## LaYGa2 in P4/mmm
GGA-PBEsol results
remark: without LO-TO splitting
maximum zone-center phonon frequency (no LO-TO splitting): 153 1/cm

## Sc2TaNbGe2 in P-4m2
HSE06 results
remark: without LO-TO splitting
maximum zone-center phonon frequency (no LO-TO splitting): 254 1/cm

## K2CdSnS4 in I-42m, +0.5% biaxial strain in the (110) plane
GGA-PBEsol results
remark: without LO-TO splitting
maximum zone-center phonon frequency (no LO-TO splitting): 345 1/cm

## Rb2KTlBr4 in P2/m
LDA results
remark: without LO-TO splitting
maximum zone-center phonon frequency (no LO-TO splitting): 130 1/cm

## Fr2NbSeBr5 in I4mm
GGA-PBEsol results
remark: without LO-TO splitting
maximum zone-center phonon frequency (no LO-TO splitting): 334 1/cm

## Li3LaSb2 in P-3m1, in the unit cell of Li3LaBi2
GGA-PBEsol results
remark: without LO-TO splitting
maximum zone-center phonon frequency (no LO-TO splitting): 349 1/cm

## Cu2CdSnSe3Te in Cm, -0.5% biaxial strain in the (010) plane
r²SCAN results
remark: without LO-TO splitting
maximum zone-center phonon frequency (no LO-TO splitting): 222 1/cm

## ScIn2Al in P4/mmm
GGA-PBEsol results
remark: without LO-TO splitting
maximum zone-center phonon frequency (no LO-TO splitting): 243 1/cm

## Sc2Ga2AlAs5 in I-4m2
PET-OMAD-S (machine-learned potential) results
remark: without LO-TO splitting
maximum zone-center phonon frequency (no LO-TO splitting): 354 1/cm

## ZnMoO4 in P21/c, -1.5% biaxial strain in the (001) plane
GGA-PBEsol results
remark: without LO-TO splitting
maximum zone-center phonon frequency (no LO-TO splitting): 1000 1/cm
expt.: unstrained ZnMoO4 (P2/c): highest zone-centre phonon 878 cm⁻¹ (powder, FT-Raman)

## LiIrTe2 in P-3m1
BLYP results
remark: without LO-TO splitting
maximum zone-center phonon frequency (no LO-TO splitting): 194 1/cm

## ScInAl2N4 in P-4m2, -2.4% equibiaxial strain in (100)
GGA-PBEsol results
remark: without LO-TO splitting
maximum zone-center phonon frequency (no LO-TO splitting): 749 1/cm

## In2Al3P5 in I-4m2
PBE0 results
remark: without LO-TO splitting
maximum zone-center phonon frequency (no LO-TO splitting): 459 1/cm

## CsCl-type TiRu, strained +6.75% in shear between [001] and [110]
r²SCAN results
remark: without LO-TO splitting
maximum zone-center phonon frequency (no LO-TO splitting): 248 1/cm

## CaPtPb2O6 in Cmmm, P = 2.5 GPa
PET-OMat-S (machine-learned potential) results
remark: without LO-TO splitting
maximum zone-center phonon frequency (no LO-TO splitting): 594 1/cm

## zinc silicon nitride in R3m, P = 6 GPa
GGA-PBEsol results
remark: without LO-TO splitting
maximum zone-center phonon frequency (no LO-TO splitting): 1026 1/cm

## Fr6Te2SeS in P3
PET-MAD-S 1.6 (machine-learned potential) results
remark: without LO-TO splitting
maximum zone-center phonon frequency (no LO-TO splitting): 245 1/cm

## B3 magnesium selenide, P = 1 GPa
PET-OMAD-S (machine-learned potential) results
remark: without LO-TO splitting
maximum zone-center phonon frequency (no LO-TO splitting): 275 1/cm

## BaSrPtBr in P21/m
HSE06 results
remark: without LO-TO splitting
maximum zone-center phonon frequency (no LO-TO splitting): 135 1/cm

## K4HClBr2 in P2/m, +1.5% biaxial strain in the (001) plane
r²SCAN results
remark: without LO-TO splitting
maximum zone-center phonon frequency (no LO-TO splitting): 476 1/cm

## PbAt2 in P63mc, ε_[11-20] = +2.4%, uniaxial
LDA results
remark: without LO-TO splitting
maximum zone-center phonon frequency (no LO-TO splitting): 113 1/cm

## NaAlAsH in P63mc, in the unit cell of NaAlPH
CAM-B3LYP results
remark: without LO-TO splitting
maximum zone-center phonon frequency (no LO-TO splitting): 1736 1/cm

## Cd2Hg2SeTe3 in R3m
r²SCAN results
remark: without LO-TO splitting
maximum zone-center phonon frequency (no LO-TO splitting): 177 1/cm

## Sn4BN3 in Pm-3m
GGA-PBEsol results
remark: without LO-TO splitting
maximum zone-center phonon frequency (no LO-TO splitting): 515 1/cm

## ZrNbV4 in F-43m
PET-OMat-S (machine-learned potential) results
remark: without LO-TO splitting
maximum zone-center phonon frequency (no LO-TO splitting): 302 1/cm

## Ga3Al2P4As in R3m
r²SCAN results
remark: without LO-TO splitting
maximum zone-center phonon frequency (no LO-TO splitting): 460 1/cm

## LaRuBN in P4/nmm
MACE-MPA-0 (machine-learned potential) results
remark: without LO-TO splitting
maximum zone-center phonon frequency (no LO-TO splitting): 878 1/cm

## MgSn4Se5 in R-3m
GGA-PBEsol results
remark: without LO-TO splitting
maximum zone-center phonon frequency (no LO-TO splitting): 227 1/cm

## CaSiN2 in I-42d, at 15 GPa
GGA-PBEsol results
remark: without LO-TO splitting
maximum zone-center phonon frequency (no LO-TO splitting): 970 1/cm

## Y3AlN in Pm-3m
LDA results
remark: without LO-TO splitting
maximum zone-center phonon frequency (no LO-TO splitting): 443 1/cm

## ZnCd2 in Fm-3m
PET-OMat-S (machine-learned potential) results
remark: without LO-TO splitting
maximum zone-center phonon frequency (no LO-TO splitting): 135 1/cm

## Ca4N2ClI in R-3m, +2.4% equibiaxial strain in (11-20), other strain components zero
r²SCAN results
remark: without LO-TO splitting
maximum zone-center phonon frequency (no LO-TO splitting): 475 1/cm